DFT results

With PBEsol, we obtain for C54 TiSi2 a V/N of 14 Å³ per atom. In experiments on it, the volume is 14.14 Å³/atom (diffraction). Calculations on a free-standing 2D crystal of BN (Fmm2, No. 42) (1 layer thick) with rev-vdW-DF2 yield a cleavage energy of 0.3 J/m2. Calculations on β-GaAlO3 with MACE-MPA-0 (machine-learned potential) yield an E_form of -2.6 eV atom⁻¹. With r2SCAN, we obtain for neutral V_As in In2NAs (R3m, No. 160) (cell size N_atoms = 52) a density of electronic states g(E) within roughly 0.4 eV on either side of the Fermi level of 0.128 states/eV per atom. Calculations on Si_B (site 4 of 4) in AlB4N4P (R3m, No. 160) (sublattice concentration 1/16) with PBE yield a density of electronic states g(E) within roughly 0.4 eV on either side of the Fermi level of 0.082 states/eV per atom. Calculations on a (010) thin film of Cd2SnO4 (thickness ~10 Å, Mg replacing the outermost Cd atoms) with PBEsol yield an electron affinity χ of 5.2 eV. With PBEsol, we obtain for neutral Al_Cu (site 2 of 2) in Cu2InAlSe4 (I-4, No. 82) (32-atom cell, chemical potentials of the pure elements) an energy of formation of 1.3 eV. With PBEsol, we obtain for the (110) facet of LiNiCdIn (F-43m, No. 216) (6.8 Å thick film) (remark: doubtful: it includes the strain energy of another functional's geometry) a specific surface energy of 1.0 J/m2. With HSE03, we obtain for Th4O4Se3S (I4mm, No. 107) (remark: doubtful: it includes the strain energy of another functional's geometry) a ΔE_mix vs. P4/nmm ThOSe and P4/nmm ThOS of 7.684 meV per atom. Calculations on the (100) facet of LuZrSb (I4/mmm, No. 139) (4.3 Å thick film) with r2SCAN yield a vacuum work function of 3.8 eV. With PBEsol, we obtain for neutral V_Sn (site 3 of 4) in Sn4GeSi7 (Pm, No. 6) (24-atom cell, chemical potentials of the pure elements) an energy of formation of 2.4 eV. Calculations on the (111) surface of NaTl-type LiZn (Fd-3m) (3.5 Å film) with r2SCAN (remark: doubtful) yield a density of electronic states g(E) within roughly 0.2 eV on either side of the Fermi level of 0.539 states/eV per atom. With vdW-DF-cx, we obtain for InBP2 (R3m, No. 160) a calculated energy gap of 0.0 eV. Calculations on diamond-cubic Ge (Fd-3m) with r2SCAN yield a calculated energy gap of 0.4 eV. With PBE, we obtain for the (110) surface of HfCo2Si (P4/mmm) (5.9 Å film) a vacuum work function of 4.0 eV. Calculations on a sheet of Sc2Te3 with PBEsol yield a lattice parameter a of 4.067 Å and a height difference Δz between the highest and lowest atoms of 6.841 Å.